Task: estimate the CHGNet 0.3.0+D3(BJ) (machine-learned potential) result for rhombohedral CdCl$_2$ in R$\bar{3}$m.
Answer: V/N 26 A^3/atom
As measured, it has a volume of 24.94 Å³/atom (diffraction).

Task: estimate the PET-OMAD-S (machine-learned potential) result for AgMgZn in Cmcm.
Answer: V/N 17 A^3/atom

Q: What does PBEsol give for trigonal In$_2$NP in P3m1?
A: The V/N is 20 A^3/atom.

Task: estimate the PET-OMat-S (machine-learned potential) result for LiNbO3-type LiTaO$_3$.
Answer: V/N 11 A^3/atom
Experiment gives it a volume of 10.56 Å³/atom (diffraction).

Task: estimate the PBE result for rhombohedral NaLiTaNbO$_6$ in R3.
Answer: V/N 12 A^3/atom

Q: What does rev-vdW-DF2 give for monoclinic Mo$_2$S$_3$Se in Cm?
A: The V/N is 18 A^3/atom.

Q: What does LDA give for orthorhombic Cd$_4$STe$_3$ in Pmm2?
A: The V/N is 31 A^3/atom.

Q: What does LDA give for rhombohedral BiSb in R3m?
A: The V/N is 32 A^3/atom.

Q: What does PET-MAD-S 1.6 (machine-learned potential) give for trigonal BaCd$_2$Sb$_2$ in P$\bar{3}$m1?
A: The V/N is 33 A^3/atom.

Task: estimate the r2SCAN result for zinc-blende AlP in F$\bar{4}$3m.
Answer: V/N 20 A^3/atom

Q: What does MACE-MPA-0 (machine-learned potential) give for Ti2Pt2SiGe in P-4m2?
A: The V/N is 18 A^3/atom.

Task: estimate the PBE result for orthorhombic SnSi$_3$O$_8$ in Pmmm.
Answer: V/N 9 A^3/atom

Task: estimate the PET-OMat-S (machine-learned potential) result for monoclinic Pt$_3$NiSi$_4$ in Pm.
Answer: V/N 15 A^3/atom

Q: What does PBE give for rock-salt ZnO in Fm$\bar{3}$m?
A: The V/N is 10 A^3/atom.
When ZnO (P63mc) is measured, the volume is 11.90 Å³/atom (293 K, diffraction).

Q: What does WC give for Ta2NbPC2 in Pm?
A: The V/N is 14 A^3/atom.

Q: What does r2SCAN give for orthorhombic Ti$_4$GaAl$_3$ in Pmmm?
A: The V/N is 16 A^3/atom.

Q: What does PBE give for tetragonal Ba$_3$HfO$_5$ in I4/mcm?
A: The V/N is 19 A^3/atom.

Q: What does MACE-MPA-0+D3(BJ) (machine-learned potential) give for monoclinic ScInGa$_2$O$_6$ in Cm?
A: The V/N is 12 A^3/atom.

Task: estimate the GFN1-xTB (tight binding) result for tetragonal InGa$_4$As$_4$P in I$\bar{4}$.
Answer: V/N 24 A^3/atom

Task: estimate the SevenNet-0 (machine-learned potential) result for monoclinic InGa$_3$AsPSb$_2$ in Cm.
Answer: V/N 27 A^3/atom

Task: estimate the PBEsol result for monoclinic In$_3$GaScAlN$_6$ in Cm.
Answer: V/N 14 A^3/atom

Q: What does PBE+D3(BJ) give for HfSnZr2S8 in P2/m?
A: The V/N is 22 A^3/atom.

Q: What does r2SCAN give for orthorhombic K$_2$Mg$_2$SbAs in Imma?
A: The V/N is 30 A^3/atom.

Task: estimate the PET-OMAD-S (machine-learned potential) result for tetragonal La$_2$BiGaBr$_3$ in P4/mmm.
Answer: V/N 32 A^3/atom

Q: What does PBEsol give for monoclinic SnSiGeN$_4$ in Pm?
A: The V/N is 13 A^3/atom.

Q: What does MEAM (force field) give for hcp Mn in P63/mmc?
A: The V/N is 12 A^3/atom.
Experiment gives Mn (I-43m) a volume of 12.21 Å³/atom (298 K, diffraction).

Q: What does PBE+U+D3 give for hexagonal LaCuOS in P$\bar{6}$m2?
A: The V/N is 20 A^3/atom.
In the lab, LaCuOS (P4/nmm) shows a volume of 17.00 Å³/atom (diffraction).

Q: What does SevenNet-l3i5 (machine-learned potential) give for orthorhombic Ga$_3$Al$_2$PSb$_4$ in Imm2?
A: The V/N is 28 A^3/atom.

Task: estimate the PET-OMat-S (machine-learned potential) result for orthorhombic Ag$_3$Pb$_3$AuSb in Pmm2.
Answer: V/N 25 A^3/atom

Q: What does optB88-vdW give for monoclinic Ga$_5$N$_2$PSbAs in Cm?
A: The V/N is 19 A^3/atom.

Task: estimate the PBEsol result for InGa4P5 in R3m.
Answer: V/N 21 A^3/atom

Q: What does SevenNet-0 (machine-learned potential) give for orthorhombic Cs$_3$Rb$_3$Cl$_3$IBr$_2$ in Cmm2?
A: The V/N is 39 A^3/atom.